Calculated properties

crystal	symmetry	system	method	result	experiment
BaZr2F10	C2/c	-	PBE0	computed band gap 9.74 eV	-
Cs2KAcI6	P2_1/c	-	HSE06 hybrid DFT	computed band gap 4.97 eV	-
RbCoO2	I-42d	-	HSE06 hybrid DFT	HSE06 band gap 2.81 eV	-
NaBaAlF6	P4_2/mmc	-	r2SCAN meta-GGA	electronic contribution to the dielectric constant from r2SCAN 1.99	-
ZrRh	Pm-3m	-	DFT (PBE)	shear modulus μ 24 GPa; modulus of elasticity 69 GPa	-
HfPdSi	Pnma	-	r2SCAN meta-GGA	shear modulus μ 101 GPa; modulus of elasticity 255 GPa	-
CsRaInTe3	Cmcm	-	DFT (PBE)	average volume per atom 49.4 Å³/atom	-
PaNI	R-3m	-	HSE06 hybrid DFT	computed band gap 0.46 eV	-
Cs2NaBiCl6	Fm-3m	-	r2SCAN meta-GGA	average volume per atom 32.2 Å³/atom	volume = 31.87 Å³/atom (298 K, diffraction)
Fe3V3Mo2O18	P2_1/m	-	r2SCAN+U	ρ_calc 2.70 g/cm^3; energy above the lowest-energy combination of other phases 30 meV per atom	-
Ba4InNbO8	I4_1/amd	-	HSE06 hybrid DFT	computed band gap 4.76 eV	-
K2TiN2	Ibam	no spin	r2SCAN+rVV10	shear modulus μ 20 GPa; modulus of elasticity 54 GPa	-
Co3MnO4	I-42m	-	r2SCAN+U	max. atomic moment 3.90 μB; magnetization 0.48 T; energy of the lowest non-ferromagnetic order relative to the ferromagnetic state -131 meV per magnetic atom	-
CsPSO6	P21/m	-	r2SCAN+rVV10	bulk elastic modulus 42 GPa	-
BiBO3	R-3c	-	HSE06 hybrid DFT	computed direct gap Eg^dir 4.44 eV	-
La2Pt2InH5	P4/mbm	-	r2SCAN meta-GGA	total magnetic moment per atom 0.00 μ_B/atom	-
Rb2Mn3Te4	Ibam	-	r2SCAN meta-GGA	formation enthalpy -0.94 eV/atom	-
KBaTiOsO6	P4/nmm	-	r2SCAN+U	total magnetic moment per atom 0.00 μ_B/atom	-
K2MnCl5	P4/mmm	transition: Néel	r2SCAN+U fit to orders	Curie-Weiss temperature from energy mapping -211 K; magnon bandwidth W from a fit to the energies of magnetic configurations 27 meV; magnon velocity from energy mapping 20.6 km s⁻¹	-
Rb2CoO3	Cmcm	-	r2SCAN+U	max. atomic moment 2.85 μB; magnetization 0.00 T; energy of the lowest non-ferromagnetic order relative to the ferromagnetic state -314 meV per magnetic atom	-
Rb2BeF4	Fd-3m	-	DFT (PBE)	computed band gap 5.01 eV	-
Sn2ClF7	P4mm	-	r2SCAN+rVV10	bulk elastic modulus 37 GPa	-
PtSnBr6	R3	-	rev-vdW-DF2	ρ_calc 5.37 g/cm^3	-
KBaBi	F-43m	-	r2SCAN meta-GGA	ρ_calc 4.36 g/cm^3; cohesive energy 2.61 eV/atom	-
Mn3Fe2B2	Amm2	-	r2SCAN meta-GGA	total magnetic moment per atom 0.31 μ_B/atom	-
Mn2NiIr	P4/mmm	-	r2SCAN meta-GGA	total magnetic moment per atom 0.00 μ_B/atom	-
Li2Ca	Fd-3m	-	r2SCAN meta-GGA	average volume per atom 28.5 Å³/atom	volume = 28.94 Å³/atom (diffraction)
La2Co3	P-3m1	-	r2SCAN meta-GGA	max. atomic moment 1.89 μB; magnetization 0.49 T; magnitude of the spin polarisation of the Fermi-level density of states 19 %; energy of the lowest non-ferromagnetic order relative to the ferromagnetic state 39 meV per magnetic atom	La2Co3 (Cmce): ordered moment = 0.35 μB (powder, for Co, neutron diffraction)
CoTcO3	R-3	-	r2SCAN meta-GGA	ρ_calc 6.48 g/cm^3; energy above the lowest-energy combination of other phases 39 meV per atom; cohesive energy 5.34 eV/atom	-
CuZrF6	I4/mmm	-	DFT (PBE)	computed direct gap Eg^dir 0.27 eV	-
Bi2MnTe4	R-3m	-	r2SCAN with spin-orbit coupling in second variation	r2SCAN m_orb at the site with the largest local moment 0.019 μB	-
K2NiSe2	Ibam	-	r2SCAN meta-GGA	max. atomic moment 1.32 μB; magnetization 0.00 T	-